At the r²SCAN+rVV10 level, hexagonal potassium hexachloroniobate(V) (KNbCl6) (#188) shows an average volume per atom of 30.2 Å3/atom.

According to r²SCAN, tetragonal NaInTe2 (sodium indium telluride) (#140) has an average volume per atom of 31.8 Å3/atom. When it is measured, the volume is 31.53 Å³/atom (diffraction).

At the PBE level, tetragonal terbium vanadate (TbVO4) (#141) shows an average volume per atom of 13.8 Å3/atom. Measurements on it find a volume of 13.58 Å³/atom (diffraction).

At the r²SCAN level, Ag3F8 (Cmce) shows an average volume per atom of 13.4 Å3/atom. In experiments on Ag3F8 (P21/c), the volume is 13.71 Å³/atom (diffraction).